Sc3AgZn8 [P3m1] / HSE03 (remark: doubtful) / energy of mixing from ScZn2 and AgZn2 in the P63/mmc structure -28.85 meV/atom
Y-Sc-Ag-Cu compound YScAgCu [P4mm], $\mathrm{Pd_{Cu}}$, 1 in 8 / PET-MAD-S 1.6 (machine-learned potential) / substitution energy -1.33 eV
RaO [P63/mmc], (11-20) surface, 3.9 Å film / hybrid DFT (HSE06) / electron affinity 0.86 eV
Sn3SiO8 [C222] / DFT (PBEsol) / energy of formation -1.85 eV/atom
KTlCl$_{4}$ (potassium thallium chloride) [I4$_{1}$/a], (001) facet, 11.3 Å film / HLE17 / ionization energy 9.41 eV
Rb$_{2}$MoWCl$_{12}$ (rubidium molybdenum tungsten chloride) [R-3m] / DFT (PBEsol) / volume 27.4 Å³/atom
Sc8MnFeCu6 [Fmmm] / PET-OMat-S (machine-learned potential) / shear modulus (Hill average) 34.24 GPa / Young's modulus (Hill average) 89.85 GPa / highest zone-centre vibration of the computed cell 241.3 cm⁻¹ / energy of mixing from Sc4FeCu3 and Sc4MnCu3 in the Pmmm structure 8.224 meV/atom / Poisson's ratio (Hill average) 0.312 / longitudinal speed of sound in a polycrystal 4.899 km/s
NiTcBr$_{6}$ (nickel technetium bromide) [P-31m] / r2SCAN+rVV10 (remark: doubtful: the run may have ended in a false, metastable or unconverged electronic or spin state) / calculated widest gap near the Fermi level 0.597 eV / calculated gap between filled and empty levels 0.597 eV
MgCdS$_{2}$ (magnesium cadmium sulfide) [Pmc2$_{1}$], neutral $\mathrm{Mg_{Cd}}$, 32-atom cell, from the pure elements / DFT (LDA) (remark: doubtful: it includes the strain energy of another functional's geometry) / defect formation energy -1.51 eV
(010)-oriented Cd$_{2}$BeSeTe$_{2}$ surface [Imm2], 8.5 Å film / DFT (r2SCAN) / ionization energy 5.27 eV
In$_{3}$Se$_{4}$ (indium selenide) [R-3m], $\mathrm{Ir_{In}}$ (6-fold site), 1 in 12 / r2SCAN+D3(BJ) / lattice constant a 3.978 Å / lattice constant c 37.88 Å / mean distance from the doped site to its 6 nearest neighbours 2.530 Å / change in volume per atom -1.916 %
CsH2AsO4 [Fdd2], S substituting for O (site 1 of 2), 1 in 16 / hybrid DFT (HSE06) / calculated widest gap near the Fermi level 5.050 eV / calculated gap between filled and empty levels 5.050 eV
Ca-Rh-Pt compound Ca$_{6}$RhPt [Amm2], neutral $\mathrm{Ca_{i}}$, 24-atom cell, from the pure elements / DFT (r2SCAN) / defect formation energy 2.28 eV
LaCu$_{2}$SnSb (lanthanum copper tin antimonide) [P4/nmm], (110) facet, 4.4 Å film / DFT (r2SCAN) (remark: doubtful) / density of states within about 0.2 eV of the Fermi level 0.475 states/eV per atom
Hf$_{5}$Se$_{4}$ (hafnium selenide) [I4/m], (110) facet, 21.9 Å film / hybrid DFT (HSE06) / calculated band gap 0.00 eV
Y3PtZn2 [P-3m1], (10-10) surface, 8.5 Å film / r2SCAN+SOC / density of states within about 0.2 eV of the Fermi level 0.746 states/eV per atom
TiAl3-type Pd$_{3}$Ta, $\mathrm{Au_{Pd}}$ (site 2 of 2), 1 in 27 / DFT (PBEsol) / density of states within about 0.4 eV of the Fermi level 0.395 states/eV per atom
Y$_{2}$CuNi$_{3}$Ge$_{4}$ (yttrium copper nickel germanide) [P-4m2], neutral $\mathrm{V_{Ge}}$ (site 2 of 3), 30-atom cell / SOGGA11 / density of states within about 0.4 eV of the Fermi level 0.529 states/eV per atom
(110)-oriented CdPb$_{2}$SeTe$_{2}$ surface [C2/m], 8.3 Å film / DFT (PBEsol) / surface energy 0.25 J/m2
copper selenophosphate [P-43m] / DFT (r2SCAN) / lattice constant a 5.476 Å
GeAs$_{2}$Te$_{4}$ [R-3m], $\mathrm{Lu_{Te}}$ (3-fold site), 1 in 16 / hybrid DFT (HSE06) / calculated widest gap near the Fermi level 0.290 eV / calculated gap between filled and empty levels 0.000 eV
TiIrGe [Pnma] / DFT (LDA) / calculated band gap 0.00 eV; vs measured: band gap 0 eV (a metal, no gap)
rhombohedral Na2UI6 [R-3], freestanding sheet, 1 monolayer / TASK / electron affinity 5.31 eV
Nb-Ni compound Nb$_{8}$Ni [I4/mmm], (110) facet, 13.5 Å film / r2SCAN+rVV10 / surface energy 2.75 J/m2
zinc-blende silicon carbide, $\mathrm{S_{C}}$, 1 in 27 / r2SCANh / calculated widest gap near the Fermi level 1.915 eV / calculated gap between filled and empty levels 0.364 eV; vs measured: undoped SiC (3C, F-43m): band gap 2.36 eV (298 K)
tetragonal BaPdSiGe2 [I4mm], As_Ge, 1 of 10 replaced / DFT (r2SCAN) / density of states within about 0.4 eV of the Fermi level 0.340 states/eV per atom
Rb$_{2}$VF$_{4}$ (rubidium vanadium fluoride) [I4/mmm], $\mathrm{Ba_{Rb}}$, 1 in 8 / DFT (PBEsol) (remark: doubtful) / net spin moment of the cell 0.121 μB / largest spin moment on one atom 2.377 μB
Cd$_{4}$Zn$_{2}$S$_{5}$Se [P1] / hybrid DFT (HSE06) / mean distance from Cd to its 4 nearest neighbours 2.563 Å
Pb3SnSSe3 [Cm], (010) surface, 6.4 Å film / HSE12+SOC / calculated smallest direct gap 1.252 eV
(11-20)-oriented Al$_{3}$GaP$_{2}$As$_{2}$ surface [P3m1], 5.9 Å film / DFT (PBEsol) / electron affinity 4.58 eV
Hg$_{2}$ZnTe$_{3}$ (mercury zinc telluride) [P3m1], (11-20) facet, 6.7 Å film / DFT (LDA) / calculated band gap 0.93 eV
(110)-oriented Pd$_{2}$LaGeSb surface [P4/nmm], 8.9 Å film / DFT (LDA) (remark: doubtful: it includes the strain energy of another functional's geometry) / surface energy 1.27 J/m2